DFT results

TASK predicts that trigonal PtZrSnSe$_6$ (space group #149) has a calculated band gap of 1.27 eV.
In the lab, CaSb2O6 (P-31m) shows a volume of 13.27 Å³/atom (294 K, diffraction). DFT-HSE06 gives tetragonal CaSb$_2$O$_6$ (space group #123) a volume of 13.1 Å³ per atom.
DFT-HSE06 predicts that Hf5Os4Co (space group P4/mmm) has a density of states within about 0.2 eV of the Fermi level of 0.190 states/eV per atom.
DFT-r2SCAN gives trigonal KFeO$_6$I (space group #149) (at 5 GPa) a volume of 13.3 Å³ per atom.
r²SCAN+D3(BJ) predicts that tetragonal BiOI has a shear modulus (Hill average) of 21.58 GPa, a Young's modulus (Hill average) of 53.69 GPa, an elastic constant C11 of 108.3 GPa, an elastic constant C12 of 41.90 GPa and an elastic constant C13 of 15.34 GPa.
DFT-r2SCAN predicts that orthorhombic RuAlCo (space group #25) (remark: not the ground state) has a density of 8.432 g/cm³, a mean distance to the nearest neighbour of 2.490 Å, a lattice constant a of 2.827 Å, a lattice constant b of 2.831 Å, a lattice constant c of 9.202 Å and a mean distance from the Al site to its 12 nearest neighbours of 2.599 Å.
DFT-HSE06 gives TlMnF3 (space group Pm-3m) (+2% uniaxial strain along [001], other dimensions held) a magnetic moment of 0.00 μB per atom.
DFT-PBEsol predicts that monoclinic Pt$_3$Ag$_2$Cu$_2$ (space group #12) (keeping the Co$_3$Ag$_2$Cu$_2$ lattice) has a density of states within about 0.2 eV of the Fermi level of 0.488 states/eV per atom.
AM05 predicts that tetragonal MnFe$_2$Pt$_2$Co (space group #123) has a formation energy of -0.13 eV per atom.
B3PW91 gives monoclinic Lu$_2$Si$_2$Se$_7$ (space group #12) a calculated smallest direct gap of 2.342 eV.
TASK gives BaYLiTe3 (space group P21/m) an electron effective mass of 0.43 electron masses.
TASK predicts that Ga2Si2O7 (space group C2/m) (-3.6% uniaxial strain along [001]) has a hole mass (harmonic mean over directions) of 1.686 m_e.
optPBE-vdW predicts that NbV3Se6Te2 (space group P3m1) has a formation energy of -0.64 eV per atom.
As measured, SiO2 (amorphous) has an electron mass of 0.5 m_e (film, tunnelling effective mass, thermally grown thin oxide, Fowler-Nordheim tunnelling). HLE17 predicts that monoclinic SiO$_2$ (space group #9) (strained +1.5% in shear between [010] and [001]) has an electron effective mass of 0.60 electron masses.
DFT-PBEsol gives tetragonal Lu$_2$IrCo (space group #123) (at 2.5 GPa) a mean Fermi velocity of 4.602 10⁵ m/s, a spin polarisation near the Fermi level of 28.81 % and a largest spin moment on one atom of 0.503 μB.
DFT-r2SCAN predicts that trigonal Nb$_4$Ta$_3$Mo$_2$ (space group #164) has an elastic constant C44 of 53.13 GPa, a Poisson's ratio (Hill average) of 0.394, a longitudinal speed of sound in a polycrystal of 4.751 km/s, a transverse speed of sound in a polycrystal of 1.989 km/s and an elastic Debye temperature of 258.6 K.
DFT-r2SCAN gives Ca3Ag4In2 (space group C2/m) (-1.2% uniaxial strain along [100]) a density of states within about 0.2 eV of the Fermi level of 0.511 states/eV per atom, an energy relative to the unstrained cell of 0.447 meV/atom and a uniaxial stress, positive in tension of -0.492 GPa.
DFT-r2SCAN gives LaMn7O12 (space group Im-3) (at 2 GPa) a lattice constant a of 7.438 Å, a density of 5.775 g/cm³, a mean distance to the nearest neighbour of 1.981 Å, a shortest distance from La to its first shell of neighbours of 2.646 Å, a longest distance from La to its first shell of neighbours of 2.646 Å and a change in volume of -0.954 %.
DFT-r2SCAN predicts that orthorhombic TaMnIr$_2$ (space group #47) (at 2 GPa) (remark: not the ground state) has a magnetic moment of 0.11 μB per atom.
DFT-HSE06 predicts that monoclinic CoCu$_{11}$ (space group #12) (under biaxial strain of +4.5% in the (010) plane, other dimensions fixed) has a magnetic moment of 0.17 μB per atom.
When ZnSe (F-43m) is measured, the Poisson's ratio is 0.29, the longitudinal speed of sound is 4.37 km/s and the transverse speed of sound is 2.46 km/s. optB88-vdW gives rhombohedral ZnSe (space group #160) an elastic constant C13 of 42.62 GPa, an elastic constant C33 of 118.6 GPa, an elastic constant C44 of 24.30 GPa, a Poisson's ratio (Hill average) of 0.327, a longitudinal speed of sound in a polycrystal of 4.412 km/s and a transverse speed of sound in a polycrystal of 2.236 km/s.
DFT-PBEsol gives monoclinic Ca$_3$WO$_6$ (space group #14) ([100] axis strained uniaxially by +1.2%) a calculated smallest direct gap of 3.342 eV.
DFT-PBEsol gives rhombohedral Ga$_2$Al$_2$BP$_5$ (space group #160) (keeping the Ga$_2$Al$_2$BAs$_5$ lattice) a hole mass (harmonic mean over directions) of 0.200 m_e.
In the lab, SrTiO3 (Pm-3m) shows an electron mass of 1.8 mₑ (roughly, a density-of-states mass, at light doping, below 9 K, from the electronic specific heat, on Nb-doped single crystals). vdW-DF-C09 predicts that cubic SrTiO$_3$ (strained +1.5% in shear between [001] and [110]) has an electron effective mass of 0.55 electron masses.